Computed values

Formula  Space group  System  measured  Theory  Remark  Result
SrPbCdF6  P-3m1  -  -  r2SCAN+rVV10  -  net magnetic moment 0.00 μB/atom
iron monoaluminide  P4/mmm  -  FeAl (Pm-3m): formation enthalpy = -51.1 kJ/mol, or -0.265 eV/atom (298 K)  r²SCAN  -  formation energy -0.20 eV/atom
Al2OsFeTa2  Cmcm  (0 1 0) face  -  r²SCAN  -  work function 4.55 eV
Rh2AcGe  Cmcm  -  -  r²SCAN  -  volume 21.2 Å³/atom
OsSc2  I4/mmm  compare: mixture  -  GGA-PBEsol  -  volume in PBEsol 19.61 Å³ per atom; formation energy in PBEsol -0.368 eV per atom
Rh4ZrSc3SbTe3  P-43m  (2 1 0) face  -  r²SCAN  may be polar  surface energy 1.37 J/m2
Tc3C2  P63/mmc  -  -  r²SCAN  -  formation energy -0.04 eV/atom
GdTi(BO3)2  P-1  -  -  r2SCAN+U  -  shear modulus 51 GPa; Young's modulus 138 GPa
InBaO3  Pm-3m  -  -  r²SCAN  -  volume 15.2 Å³/atom
wurtzite aluminum antimonide  -  -  AlSb (sphalerite, F-43m): band gap = 1.58 eV (300 K, indirect)  r2SCAN+rVV10  -  calculated band gap 1.39 eV
CoFe3  P42/mmc  -  -  r²SCAN  -  bulk modulus 198 GPa
copper(I) sulfide  P43212  -  volume = 15.02 Å³/atom (diffraction)  r2SCANh  -  volume 14.7 Å³/atom
TiMgCu2O4  P2/c  -  -  r²SCAN  -  formation energy -2.20 eV/atom
B19 TiAu  Pmma  -  -  r²SCAN  -  net magnetic moment 0.00 μB/atom
Na2La2AgB3O9  Ima2  -  -  r²SCAN  -  overpotential of oxygen evolution 0.60 V; free energy of the step from OH to O 1.83 eV; free energy of adsorbed OH 1.72 eV; distance from 1.6 eV of the free energy of the step from OH to O 0.23 eV
NiTaP  Pnma  -  -  r²SCAN  -  calculated band gap 0.00 eV